Simulation summary

Compound	Space group	System	Theory	Result	measured
Ta3C2N	P63/mmc	(20-21) surface	r²SCAN	surface energy 2.7 J/m²	-
ScGe2	Cmcm	(101) surface	LDA	work function 4.2 eV	-
D022 VPt3	-	-	r²SCAN	net moment 0.0 μB per atom	saturation moment per atom = 0.025 μB (4.2 K, high-field magnetization to 150 kOe)
F12 In3 Li1 Tl2	P2_1/c	-	HSE06	calculated least direct gap 5.14 eV; calculated band gap with spin-orbit coupling 5.04 eV	-
Gd1 Hg30 Li1 S24 Se8	Cm	-	HSE06	calculated band gap 0.6 eV	-
Al1 O4 Sb1	I4_1md	H(i) center	the study of a defect in DD-RSH-CAM (with r²SCAN+rVV10's lattice and size correction)	formation energy of interstitial H⁺ at the valence-band top, from H2 gas, by DD-RSH-CAM -3.00 eV	-
MgCu3	P-4m2	-	r²SCAN	density 6.60 g/cm³; cohesive energy 3.41 eV/atom; states at Fermi level 0.345 per eV per atom	-
As1 Co3 Ga2 Ta2 W1	C222	-	r²SCAN	density 11.56 g/cm³; energy above competing phases 74 meV/atom; cohesive energy 5.47 eV/atom	-